{"compound": "monoclinic SiO2 (silicon(IV) oxide)", "space_group": "No. 5", "method": "Vashishta (force field)", "volume per atom [Å3/atom]": 16.9, "lab value": "SiO2 (P3221): volume 12.57 Å³/atom (diffraction)"}
{"compound": "Zn2SnGeO6", "space_group": "R3", "system": "-1% biaxial strain in the (0001) plane", "method": "rigid-ion Morse (force field)", "volume per atom [Å3/atom]": 10.3}
{"compound": "cubic Laves phase NaAu2", "system": "external pressure of 2.5 GPa", "method": "PW91", "volume per atom [Å3/atom]": 20.4, "lab value": "NaAu2 (Fd-3m) at ambient pressure: volume 20.16 Å³/atom (diffraction)"}
{"compound": "TiO", "space_group": "P42/mmc", "system": "at 10 GPa", "method": "MACE-MPA-0 (machine-learned potential)", "remark": "doubtful: it relaxed to a cell whose proportions differ from the given one's by over 8%", "volume per atom [Å3/atom]": 11.2, "lab value": "TiO (Fm-3m) at ambient pressure: volume 9.11 Å³/atom (diffraction)"}
{"compound": "L10 NiFe", "space_group": "P4/mmm", "system": "started as P4/mmm", "method": "DFT (PBEsol)", "volume per atom [Å3/atom]": 10.7, "lab value": "volume 11.49 Å³/atom (diffraction)"}
{"compound": "In2GaPAs2", "space_group": "Imm2", "method": "DFT (PBE)", "volume per atom [Å3/atom]": 26.5}
{"compound": "tetragonal Ba2TiPbO6", "space_group": "No. 123", "method": "AM05", "volume per atom [Å3/atom]": 14.1}
{"compound": "Sc2Cl3Br3", "space_group": "R3", "method": "DFT (LDA)", "volume per atom [Å3/atom]": 25.8}
{"compound": "tetragonal Ba2BiTaO6", "space_group": "No. 87", "method": "DFT (PBE)", "volume per atom [Å3/atom]": 16.2}
{"compound": "monoclinic Al2TaBiO8", "space_group": "No. 3", "method": "DFT (PBEsol)", "volume per atom [Å3/atom]": 10.4}
{"compound": "monoclinic MgS2", "space_group": "No. 12", "method": "MACE-MPA-0 (machine-learned potential)", "volume per atom [Å3/atom]": 20.6}
{"compound": "tetragonal Y2In3N5", "space_group": "No. 139", "method": "DFT (PBE)", "volume per atom [Å3/atom]": 14.0}
{"compound": "Ba2Bi2O2Se3", "space_group": "C2/m", "system": "-0.75% uniaxial strain along [010]", "method": "DFT (PBEsol)", "volume per atom [Å3/atom]": 26.0, "lab value": "unstrained Ba2Bi2O2Se3 (P21/c): volume 26.45 Å³/atom (295 K, diffraction)"}
{"compound": "orthorhombic YNiGa", "space_group": "No. 62", "method": "DFT (PBE)", "volume per atom [Å3/atom]": 18.1}
{"compound": "orthorhombic Ag3Sb", "space_group": "No. 59", "method": "DFT (PBEsol)", "volume per atom [Å3/atom]": 18.6, "lab value": "volume 19.03 Å³/atom (diffraction)"}
{"compound": "CaCu5-type lanthanum pentanickel", "method": "DFT (PBEsol)", "volume per atom [Å3/atom]": 13.7, "lab value": "volume 14.42 Å³/atom (diffraction)"}
{"compound": "VWS2Se2", "space_group": "P-6m2", "system": "at 2 GPa", "method": "PBE+D3(BJ)", "volume per atom [Å3/atom]": 17.6}
{"compound": "BaAl2TiO6", "space_group": "P4/mmm", "method": "DFT (r2SCAN)", "volume per atom [Å3/atom]": 10.3}
{"compound": "tetragonal TiWTe8", "space_group": "No. 89", "method": "MACE-MPA-0 (machine-learned potential)", "volume per atom [Å3/atom]": 29.1}
{"compound": "rhombohedral Sn3PbO4", "space_group": "No. 160", "system": "external pressure of 1 GPa", "method": "DFT (LDA)", "volume per atom [Å3/atom]": 19.4}
{"compound": "rhombohedral BiSb (bismuth antimonide)", "space_group": "No. 160", "method": "vdW-DF-C09", "volume per atom [Å3/atom]": 33.1}
{"compound": "NiSbTe4", "space_group": "P2/m", "system": "+0.8% uniaxial strain along [100]", "method": "PBE+D3(BJ)", "volume per atom [Å3/atom]": 26.0}
{"compound": "C40 moly disilicide", "system": "ε_[1-100] = +1.6%, uniaxial", "method": "PET-OMAD-S (machine-learned potential)", "volume per atom [Å3/atom]": 13.3, "lab value": "unstrained MoSi2 (I4/mmm): volume 13.42 Å³/atom (diffraction)"}
{"compound": "monoclinic In2GaAlSbAs3", "space_group": "No. 8", "method": "DFT (LDA)", "volume per atom [Å3/atom]": 26.3}
{"compound": "tetragonal LuTaO4 (lutetium orthotantalate)", "space_group": "No. 115", "method": "DFT (PBE)", "volume per atom [Å3/atom]": 11.3, "lab value": "LuTaO4 (P2/c): volume 11.92 Å³/atom (diffraction)"}
{"compound": "hexagonal BaSrTi2S6", "space_group": "No. 187", "method": "SevenNet-l3i5 (machine-learned potential)", "volume per atom [Å3/atom]": 22.8}
{"compound": "rhombohedral GaScO3", "space_group": "No. 155", "method": "SevenNet-0 (machine-learned potential)", "volume per atom [Å3/atom]": 11.0}
{"compound": "Ta3VO10", "space_group": "Pm", "system": "-3% biaxial strain in the (001) plane", "method": "DFT (PBEsol)", "volume per atom [Å3/atom]": 12.9}
{"compound": "trigonal MgZn3S2Se2", "space_group": "No. 156", "system": "ε_[0001] = -1.5%, uniaxial", "method": "DFT (PBE)", "volume per atom [Å3/atom]": 22.4}
{"compound": "hexagonal ordered CuTe0.5Se0.5", "space_group": "No. 187", "system": "-3% equibiaxial strain in (0001)", "method": "revPBE", "volume per atom [Å3/atom]": 19.8}
{"compound": "orthorhombic InAlPAs", "space_group": "No. 25", "method": "DFT (PBEsol)", "volume per atom [Å3/atom]": 24.0}
{"compound": "tetragonal TaSbS5", "space_group": "No. 107", "method": "MACE-MPA-0 (machine-learned potential)", "volume per atom [Å3/atom]": 35.5}